C7H6ClNO2 (P-1): calculated and measured properties

### Volume
| source | value | notes |
|---|---|---|
| experiment | 10.99 Å³/atom | 293 K, diffraction |
| r2SCAN+rVV10 | 10.04 Å³/atom | calculated |
| CHGNet 0.3.0+D3(BJ) (machine-learned potential) | 10.23 Å³/atom | calculated |
| HSE06+D3 | 10.61 Å³/atom | calculated |
| rVV10 | 10.19 Å³/atom | calculated |
| r2SCAN+D3(BJ) | 10.2 Å³/atom | calculated |